Computed values

At the CHGNet 0.3.0 (machine-learned potential) level, GeCu2O4 (space group Fddd) shows a volume of 11 Å³ per atom. At the r2SCAN+D3(BJ) level, ordered GaTe0.5S0.5 (space group P63mc) shows a calculated smallest direct gap of 1.095 eV. According to DFT (PBEsol), Zr4HfRu (space group P4/mmm) has an energy of formation of -0.2 eV per atom. According to hybrid DFT (HSE06), ordered Mg0.25Zn0.75Te (space group P-4m2) has a calculated band gap of 2.4 eV. Experimentally, Mg0.25Zn0.75Te (alloy, F-43m) has a band gap of 2.4 eV (UV-vis-NIR transmittance). According to DFT (r2SCAN), Al2B6N5P3 (space group P3m1) (under biaxial strain of -3% in the (0001) plane) has a lowest optical phonon at the zone centre (negative if imaginary) of 90.69 cm⁻¹. According to DFT-LDA, MgRuGa (space group Pmmm) has a lowest optical phonon at the zone centre (negative if imaginary) of 142.3 cm⁻¹. According to N12, CaZnAs (space group C2/m) has a volume of 22 Å³ per atom. At the HISS level, Cu2ZnGeSeSTe2 (space group Cm) (remark: doubtful) shows a calculated band gap of 0.8 eV. At the rVV10 level, YZnNS (space group R-3m) shows a hole mass (harmonic mean over directions) of 1.440 m_e, a shear modulus (Hill average) of 12.01 GPa, a Young's modulus (Hill average) of 33.29 GPa, an elastic constant C11 of 98.62 GPa and an elastic constant C12 of 58.45 GPa. According to AK13, AlB2N3 (space group Cmc21) (at 4 gigapascals) has a calculated band gap of 5.6 eV. According to DFT (r2SCAN), CdZn2STe2 (space group I-4m2) (uniaxially strained by +3% along [001]) has a calculated band gap of 1.2 eV. At the DFT (r2SCAN) level, BaMoAsO6 (space group P312) shows a volume of 15 Å³ per atom. At the DFT (r2SCAN) level, In5AlN4As2 (space group P3m1) shows a density of states within about 0.4 eV of the Fermi level of 0.138 states/eV per atom. According to rev-vdW-DF2, 1T-TaSe2 (space group P-3m1) (+2% uniaxial strain along [1-100], other dimensions held) has a density of states within about 0.2 eV of the Fermi level of 0.562 states/eV per atom, a mean Fermi velocity of 4.875 10⁵ m/s, an energy relative to the unstrained cell of 3.904 meV/atom and a uniaxial stress, positive in tension of 2.618 GPa. At the HSE12 level, titanium mononitride (TiN) (space group Cmcm) (constrained to the MoN lattice) shows a calculated band gap of 0.0 eV. In the lab, unstrained TiN (rock-salt (B1), Fm-3m) shows a band gap of 0 eV (a metal, no gap). According to DFT (PBEsol), HfTi2O (space group Cmmm) (remark: without LO-TO splitting) has a top optical phonon of 554 cm⁻¹.